Simulation summary

Q: What does r²SCAN give for ThSbTe [P4/nmm, no. 129] (+1% (100) biaxial strain)?
A: The strain energy is 2.095 meV atom⁻¹ and the mean in-plane stress σ_∥ (positive = tensile) is 1.051 GPa.

Q: What does revPBE+D3(BJ) give for zincblende zinc monoselenide?
A: The V/N is 22.3 Å3/atom.
Measurements on it find a volume of 22.76 Å³/atom (diffraction).

Q: What does r2SCAN+D3(BJ) give for beta-trigermanium tetranitride (+3% (0001) biaxial strain)?
A: The theoretical bandgap is 1.97 eV.

Task: estimate the r²SCAN result for LiBiI4 [Imma, no. 74] (-0.5% (001) biaxial strain) (remark: doubtful).
Answer: m_h* (harmonic average over directions) 0.812 m₀

Q: What does PET-OMat-S (machine-learned potential) give for Ta6NbC7 [Immm, no. 71]?
A: The compression modulus is 314 GPa.

Task: estimate the r²SCAN result for epsilon-iron monosilicide (P = 8 GPa).
Answer: V/N 10.5 Å3/atom

Task: estimate the PBE+SOC result for cubic perovskite caesium cadmium fluoride [Pm-3m, no. 221].
Answer: formation energy from the elements -2.70 eV per atom

Task: estimate the r²SCAN result for 1:2 ordered perovskite barium magnesium niobium oxide (uniaxial strain ε = -2.4% along [0001]).
Answer: electron effective mass m* 0.77 m₀